DFT results

SSeTl (C2/c); G0W0 with spin-orbit coupling; theoretical band gap 1.44 eV
calcium metavanadate (CaV2O6) (C2/m); GW (G0W0@r2SCAN); theoretical band gap 5.14 eV
Sr5(BO3)3I (C2221); PBE0; theoretical band gap 6.37 eV
Al2Ga4O9 (P-1); G0W0 with spin-orbit coupling; theoretical band gap 5.77 eV
CdO3Zn2 (Imm2); HSE06; theoretical band gap 1.71 eV
AlSbTeZn (R3m); HSE06; theoretical band gap 2.05 eV
I3Se (C2/m); HSE06; theoretical band gap 1.66 eV
LaBi2O4Cl (P4/mmm); DD-r2SCANH with spin-orbit coupling; theoretical band gap 2.61 eV; vs measured: LaBi2O4Cl (P21/c): band gap 2.79 eV (powder, optical absorption edge)